DFT results

compound	symmetry	theory	volume per atom [Å3/atom]	experimental value
Na2ZnSn2S6	Fdd2	r2SCANh	25.7	volume = 25.28 Å³/atom (293 K, diffraction)
B2 YCu	-	vdW-DF2	22.4	-
Th3P4-type La3Se4	-	HSEsol	25.7	volume = 26.56 Å³/atom (diffraction)
wurtzite zinc oxide	P6_3mc	r2SCAN+D4	11.7	volume = 11.90 Å³/atom (298 K, diffraction)
Cs2HgSn3S8	P2_12_12_1	MS2	32.7	volume = 30.25 Å³/atom (293 K, diffraction)
YGa2	P6/mmm	DFT-LDA	19.5	volume = 21.10 Å³/atom (diffraction)
marcasite-type osmium diphosphide	-	revPBE+D3	14.3	volume = 14.45 Å³/atom (120 K, diffraction)
Zn3P2S8	P-4n2	PBE0	21.8	volume = 21.31 Å³/atom (diffraction)
MnV2O4	Fd-3m	r2SCAN+U	11.1	volume = 11.04 Å³/atom (diffraction)
NdAlGe	I4_1md	HSE06 hybrid DFT	22.1	-
zirconium triiodide	Pmmn	r2SCAN+D3	38.9	ZrI3 (P63/mcm): volume = 37.78 Å³/atom (diffraction)
D024 TiPd3	P6_3/mmc	PET-OMATPES (a learned potential that was trained on r2SCAN), at its own relaxed structure and not DFT's	14.8	TiPd3 (Pm-3m): volume = 13.94 Å³/atom (diffraction)
h-yttrium indium oxide	-	r2SCAN0	13.8	volume = 13.86 Å³/atom (diffraction)
geversite (platinum diantimonide)	-	RPBE	23.9	volume = 22.28 Å³/atom (diffraction)
tenorite (cupric oxide)	-	HSEsol	10.4	volume = 10.11 Å³/atom (diffraction)
Pd2Al	Pnma	vdW-DF-cx	14.2	-
Nb4AlC3 MAX phase	-	DFT (PBE)	13.0	-
zinc-blende mercury selenide	F-43m	vdW-DF3-opt2	29.8	volume = 28.07 Å³/atom (diffraction)
tetragonal scheelite bismuth vanadate	I4_1/a	PBE0	12.7	BiVO4 (Pbcn): volume = 13.51 Å³/atom (diffraction)
sphalerite (zinc sulfide)	-	PET-OMat (a learned potential that was trained on PBE), at its own relaxed structure and not DFT's	20.2	volume = 19.78 Å³/atom (diffraction)
celestine (SrSO4)	Pnma	rev-vdW-DF2	12.9	volume = 12.78 Å³/atom (diffraction)
cobalt carbonate	R-3c	AM05	9.0	volume = 9.37 Å³/atom (diffraction)
bcc iron	Im-3m	BLYP	11.9	volume = 11.70 Å³/atom (8 K, diffraction)
YAG (YAG)	-	r2SCAN+rVV10	10.8	volume = 10.82 Å³/atom (296 K, diffraction)